First-principles data

hexagonal tungsten silicide, neutral V(W), 27-atom supercell by optB88-vdW -> computed gap between filled and empty levels 0.000 eV
Pt₂PdNiSi₄ (Pm), Cu(Ni), 1 of 4 replaced by DFT-PBE -> lattice constant a 5.504 Å, lattice constant b 3.555 Å, lattice constant c 5.982 Å, mean distance from the doped site to its 10 nearest neighbours 2.627 Å, change in volume per atom 0.681 %
PdAuSn2 (P-3m1), (11-20) surface, 8.3 Å film by PET-MAD-S 1.6 (machine-learned potential) -> surface energy 0.90 J/m2
Pb4S2SeTe (C2/m), (100) surface, 7.0 Å film by DFT-PBEsol -> surface energy 0.62 J/m2
L10 NiPt (P4/mmm), (110) surface, 7.7 Å film by DFT (LDA) -> density of states within about 0.2 eV of the Fermi level 1.734 states/eV per atom, spin polarisation near the Fermi level -50.65 %, largest spin moment on one atom 0.753 μB
low cristobalite (silicon(IV) oxide), (100) surface plane, 7.6 Å thin film by DFT-PBE -> ionization energy 7.99 eV; vs lab value: SiO2 (amorphous): ionisation energy = 9.4 eV
Al4B4N4As3P (P-6m2) by MACE-MPA-0+D3(BJ) (machine-learned potential) (remark: doubtful: it relaxed to a cell whose proportions differ from the given one's by over 8%) -> volume 13.4 Å³/atom
PbHgS₂ (R3m) by rev-vdW-DF2 -> formation energy -0.32 eV/atom
ferroelectric LiNbO3 (R3c), neutral Nb vacancy, 40-atom cell, from the pure elements by MACE-MPA-0+D3(BJ) (machine-learned potential) -> formation energy 15.98 eV
corundum-type indium sesquioxide (R-3c), (0001) surface plane, 9.8 Å thin film by DFT-PBE -> surface energy 1.04 J/m2
KO4Cl (Pnma), (001) surface, 3.6 Å film by DFT-PBE -> electron affinity 1.14 eV
Al2FeCo3 (P-3m1) by EAM (force field) -> volume 12.4 Å³/atom
Sr₂SbPSe₆, freestanding sheet by DFT-PBEsol -> highest zone-centre vibration of the computed cell 430.3 cm⁻¹
ordered TiPtGe₀.₅Si₀.₅ (R3m) by DFT-r2SCAN -> volume 17.2 Å³/atom
Mg₂SO (P4/mmm), (110) surface plane, 19.4 Å thin film by LAK -> electron affinity 1.99 eV
ordered W₀.₅Mo₀.₅O₃ (Pm), freestanding sheet, 2L by LAK -> computed smallest direct gap 1.949 eV
ordered Sc₀.₅Al₀.₅N (P-4m2), neutral V(Sc), 32-atom supercell by DFT-PBE -> net spin moment of the cell 3 μB, largest spin moment on one atom 0.219 μB
ordered W₀.₂₅Mo₀.₇₅N (Fmm2), O(N) (next to 5 Mo and 1 W), 1 of 12 replaced by DFT-r2SCAN (remark: doubtful: it includes the strain energy of another functional's geometry) -> substitution energy -0.41 eV
CdSbS₂Br (C2/m) by DFT-r2SCAN -> lattice constant a 13.06 Å, lattice constant b 3.941 Å, lattice constant c 9.824 Å; vs lab value: a = 12.938 Å (293.15 K, X-ray diffraction, on the paper's own axes)
GeCrTe₃, freestanding sheet by DFT-PBEsol -> electron affinity 4.69 eV
ScAg₂ (I4/mmm), (001) surface plane, 9.0 Å thin film by PET-OMat-S (machine-learned potential) -> surface energy 1.20 J/m2
ordered Al₀.₂₅Ga₀.₇₅Te₀.₃₇₅Se₀.₃₇₅S₀.₂₅ (Pm) by r2SCAN+D3(BJ) -> formation energy -0.60 eV/atom
Pb₄SnS₂Se₃ (R-3m), (11-20) surface plane, 4.3 Å thin film by DFT-PBE -> ionization energy 4.64 eV
NiAs-type nickel monotelluride, +0.5% biaxial strain in the (0001) plane by DFT-PBEsol -> density of states within about 0.4 eV of the Fermi level 0.621 states/eV per atom